Computed values

MgCu3B (P63/mmc); PET-OMAD-S (machine-learned potential); lowest zone-centre optic mode frequency (negative when imaginary): -191.9 cm⁻¹
ZrNi2Si2 (I4/mmm), at a pressure of 7.5 GPa; LDA; volume per atom: 12.6 Å3/atom [measured: ZrNi2Si2 (I4/mmm) at ambient pressure: volume 13.61 Å³/atom (diffraction)]
platinum diantimonide (Fm-3m); PBEsol; formation energy per atom: -0.28 eV atom⁻¹ [measured: PtSb2 (Pa-3): formation enthalpy -159.6 kJ/mol (powder, high-temperature direct synthesis calorimetry)]
W2Mo2SiGe7 (I4mm); r2SCAN+rVV10 (remark: doubtful: it includes the strain energy of another functional's geometry); formation energy per atom: -0.05 eV atom⁻¹
AcHgO6I (P312), +1% biaxial strain in the (10-10) plane; r²SCAN; average high-frequency dielectric constant: 3.822; directionally averaged long-wavelength refractive index: 1.955
In2CoNiSb2 (R3m), +0.5% (10-10) biaxial strain; PBEsol; volume per atom: 19.4 Å3/atom
Ga2AlPSb2 (I-4m2), lattice fixed to that of Ga2AlPAs2; OFR2; calculated minimum direct band gap: 0.526 eV
stannous selenide (P21/m), at a pressure of 1.5 GPa; PET-MAD-S 1.6 (machine-learned potential); lowest zone-centre optic mode frequency (negative when imaginary): 34.67 cm⁻¹